Task: estimate the AM05 result for Na4SeS in P4/mmm.
Answer: volume per atom 25.2 Å³ per atom

Task: estimate the PET-OMat-S (machine-learned potential) result for InAl3AsP3 in Amm2 (remark: without LO-TO splitting).
Answer: ω_max(Γ) 403 cm⁻¹

Task: estimate the SevenNet-l3i5 (machine-learned potential) result for TiNbC in I41md.
Answer: wavenumber of the lowest-lying optical phonon at the Brillouin zone centre (negative if imaginary) 149.8 cm⁻¹

Task: estimate the HSE06 result for LaYPtPd in Amm2.
Answer: volume per atom 23.9 Å³ per atom

Q: What does HSE06 give for NaAlS2 in C2/c?
A: The volume per atom is 22.7 Å³ per atom.

Q: What does HSE06 give for Hf4PtPd in P4/mmm?
A: The wavenumber of the lowest-lying optical phonon at the Brillouin zone centre (negative if imaginary) is 54.90 cm⁻¹.

Task: estimate the PET-OMAD-S (machine-learned potential) result for HfRu2TiO8 in Cmmm (remark: doubtful: a reported test of magnetic order or of stability may not show what is said of it).
Answer: wavenumber of the lowest-lying optical phonon at the Brillouin zone centre (negative if imaginary) 99.71 cm⁻¹

Q: What does SevenNet-0 (machine-learned potential) give for CuAu2Zn3 in P4/mmm?
A: The volume per atom is 15.2 Å³ per atom.

Q: What does HISS give for Ag5H4F in R-3m (at the lattice parameters of Na5H4F)?
A: The theoretical direct gap E_g,dir is 1.792 eV.

Q: What does HISS give for ferroelectric LiNbO3 (sheared by +1.2% between the [0001] and [1-100] axes)?
A: The theoretical energy band gap is 5.81 eV.
In the lab, unstrained LiNbO3 (R3c) shows a band gap of 4.0 eV (approximate value).

Task: estimate the r²SCAN result for Mg2YRu2 in I4/mmm (remark: without LO-TO splitting).
Answer: ω_max(Γ) 325 cm⁻¹

Q: What does HSE06 give for Ag3Cd2BiO6 in C2/m (under biaxial strain of -1% in the (010) plane)?
A: The volume per atom is 15.6 Å³ per atom.

Q: What does r²SCAN give for TiNb4 in R-3m?
A: The electronic DOS in a window of about ±0.2 eV centered on the Fermi energy is 1.404 states/eV per atom.

Task: estimate the revTPSS result for WPdPt in Cmcm (+3.6% biaxial strain in (100), no Poisson relaxation).
Answer: electronic DOS in a window of about ±0.2 eV centered on the Fermi energy 0.681 states/eV per atom

Q: What does PBEsol give for RbCsTe in P4/nmm (remark: without LO-TO splitting)?
A: The ω_max(Γ) is 94 cm⁻¹.

Task: estimate the PET-OMAD-S (machine-learned potential) result for Mg6IrRh2Cu3 in C2/m.
Answer: wavenumber of the lowest-lying optical phonon at the Brillouin zone centre (negative if imaginary) 43.78 cm⁻¹

Q: What does PBEsol give for BaPt4O8 in R-3m?
A: The volume per atom is 16.1 Å³ per atom.

Q: What does r2SCAN+D4 give for Si2CN4 in Aea2 (under biaxial strain of +0.5% in the (001) plane) (remark: without LO-TO splitting)?
A: The ω_max(Γ) is 2325 cm⁻¹.

Task: estimate the r²SCAN result for CsMgAgSe2 in Cmme.
Answer: hole effective mass m_h* harmonically averaged over directions 0.792 m_0 and maximum phonon frequency at Γ (simulation cell) 342.3 cm⁻¹

Task: estimate the r²SCAN result for InAsO4 in I41/amd.
Answer: formation energy -1.59 eV atom⁻¹
Experiment gives InAsO4 (phase not stated) a formation enthalpy of -1.69 eV/atom (298 K).

Task: estimate the RPA@r2SCAN result for Ag2AuIn in P4/mmm (remark: doubtful: the cell and its end members may not have kept one structure).
Answer: energy of mixing ΔE_mix (reference states: Ag3In and Au3In, both in space group Pm-3m) -43.66 meV/atom

Q: What does PET-MAD-S 1.6 (machine-learned potential) give for NaS in R3m?
A: The volume per atom is 22.4 Å³ per atom.
Experimentally, NaS (R-3m) has a volume of 26.23 Å³/atom (diffraction).

Q: What does LDA give for SnPbSi2O8 in Cmm2?
A: The volume per atom is 10.1 Å³ per atom.

Task: estimate the PBEsol result for Sc2MoO6 in I-42m.
Answer: elastic constant C13 115.7 GPa, elastic constant C33 258.1 GPa, elastic constant C44 51.82 GPa, VRH Poisson's ratio 0.344, longitudinal wave velocity of the polycrystalline aggregate 7.279 km/s and polycrystalline transverse sound velocity 3.554 km/s

Q: What does r2SCAN-L give for CrMn2Ga in Fm-3m (remark: doubtful)?
A: The volume per atom is 13.6 Å³ per atom.

Task: estimate the LDA result for SO3 in P21/c.
Answer: theoretical direct gap E_g,dir 5.729 eV

Task: estimate the r2SCAN+rVV10 result for MgZnSi in F-43m.
Answer: volume per atom 17.4 Å³ per atom

Q: What does r²SCAN give for Ta2VMo3 in P4/mmm?
A: The volume per atom is 15.9 Å³ per atom.

Q: What does r2SCAN+rVV10 give for NaFe2IO6 in R3?
A: The formation energy is -1.31 eV atom⁻¹.

Task: estimate the PET-OMAD-S (machine-learned potential) result for TiOsIrAl in F-43m.
Answer: arithmetic mean of the Voigt and Reuss shear moduli 127.4 GPa, Young's modulus (Voigt–Reuss–Hill average) 323.3 GPa, elastic constant C11 386.5 GPa, elastic constant C12 155.6 GPa, elastic constant C44 136.1 GPa and VRH Poisson's ratio 0.268

Task: estimate the PBEsol result for SiO2 in C2 (-0.75% axial strain in the [100] direction).
Answer: strain energy per atom 0.173 meV/atom and tension-positive uniaxial stress -0.424 GPa

Task: estimate the HSE06+D3(BJ) result for C5H3ClN2O2 in P1 (P = 6 GPa) (remark: without LO-TO splitting).
Answer: ω_max(Γ) 3297 cm⁻¹